Simulation summary

Compound	Space group	Theory	Average volume per atom [Å³ per atom]	measured
CsZnBi	P63/mmc	r²SCAN+rVV10	38.2	-
As₃Se₂	R-3m	vdW-DF3-opt2	22.1	-
CaO₁₁Ta₄	P6₃22	r²SCAN+U	12.9	volume = 12.81 Å³/atom (diffraction)
K2CuHgSiAs3	Pm	r²SCAN+rVV10	29.1	-
RhSr₂	I4/mcm	DFT (r2SCAN)	31.0	-
B₁₁Be₅FLa₄O₂₇	P1	r²SCAN+rVV10	8.5	-
AlIrSe₃	R-3	r²SCAN+rVV10	19.8	-
AgCd₁₀La	I4₁/amd	DFT (r2SCAN)	22.2	-
Ge₁₈Hg₃N₂₀O₆	P-6	DFT (r2SCAN)	14.5	-
Ba₃BeS₃Te₂	P6₃/mcm	r²SCAN+rVV10	29.9	-
Ca₂O₉ScSr₆	P-31m	DFT (r2SCAN)	15.4	-
LiN₅Zr₄	I4/m	DFT (r2SCAN)	11.7	-
CuOTl	P2₁/m	r²SCAN+U	19.5	-
In₂Se₃Sn	P3m1	DFT (r2SCAN)	26.9	-
NbO₅Sb	Cc	hybrid DFT (HSE06)	11.8	-
AlMoO3	R3c	r²SCAN+U	10.3	-